Computed values

| Compound | Space group | System | Functional | Remark | Result | observed |
|---|---|---|---|---|---|---|
| NpPd7 | Fm-3m | - | r2SCAN | - | largest atomic magnetic moment 2.94 μB; saturation magnetisation μ_0M_s 0.00 T; magnitude of the spin polarization at the Fermi level 0.00 %; magnetic energy difference ΔE = E_other − EFM (lowest-energy other order) -77 meV per magnetic atom | - |
| rock-salt ZrS | - | - | r2SCAN | - | enthalpy of formation -1.56 eV atom⁻¹ | - |
| CuLaOS | P4/nmm | - | HSE06 | - | theoretical VBM–CBM gap 2.89 eV | band gap 3.1 eV (ZrCuSiAs type) |
| BiLuTe3 | R-3m | neutral vacancy on the Te sublattice (VTe), in the tellurium-rich limit | r2SCAN+rVV10 | - | formation energy 1.90 eV | - |
| Bi2GeTe4 | R-3m | - | the RPA on the rivals' mixture (on r2SCAN's orbitals) | - | E_RPA(compound) − E_RPA(competing phases) 34 meV per atom | - |
| Ga20LuLa11O48 | F222 | (011) face | r2SCAN | - | surface energy σ 1.25 J m⁻² | - |
| TmOCl | R-3m | - | DD-r2SCANH | 4f levels left out | bandgap difference (lowest direct − fundamental, DD-r2SCANH) 0.42 eV | - |
| NiZrNa | Cmcm | - | r2SCAN | - | largest atomic magnetic moment 0.06 μB; saturation magnetisation μ_0M_s 0.00 T; magnitude of the spin polarization at the Fermi level 0.00 %; magnetic energy difference ΔE = E_other − EFM (lowest-energy other order) -7 meV per magnetic atom | - |
| columbite-type V2ZnO6 | - | - | r2SCAN | - | B0 161 GPa | V2ZnO6 (monoclinic ambient phase, C2/m): bulk modulus 129 GPa (300 K, high-pressure synchrotron powder XRD) |
| TeSe | P1 | (011) face | r2SCAN+rVV10 | - | surface energy σ 0.27 J m⁻² | - |
| Co3Nb2Ge | P6_3/mmc | (11-20) face | r2SCAN | - | surface energy σ 2.38 J m⁻² | - |
| AlZn2O2N | Cmc2_1 | - | r2SCAN+rVV10 | - | enthalpy of formation -1.73 eV atom⁻¹ | - |
| ordered Nb3In0.5Al0.5 | Pm-3 | - | r2SCAN | - | enthalpy of formation -0.14 eV atom⁻¹ | - |
| Co8Mn | I4/mmm | face: (0 0 1) | r2SCAN | - | {001} Wulff area fraction 9 % | - |
| MoMg3O6 | R-3 | (11-20) face | G₀W₀@r2SCAN, with the vacuum from r2SCAN | from the mean of two faces 0.6 eV apart; about 0.7 eV less on a face of like energy | E_vac − E_VBM (G0W0, lowest-energy surface) 7.83 eV; G0W0 electron affinity of the most stable surface 3.43 eV | - |
| Ni2Ta3 | I4/mmm | - | derived from r2SCAN, and from the RPA on the lowest face (on RPBE's orbitals, with r2SCAN's relaxation) | - | shear modulus–atomic spacing product normalised to the RPA surface energy γ_RPA 5.85 | - |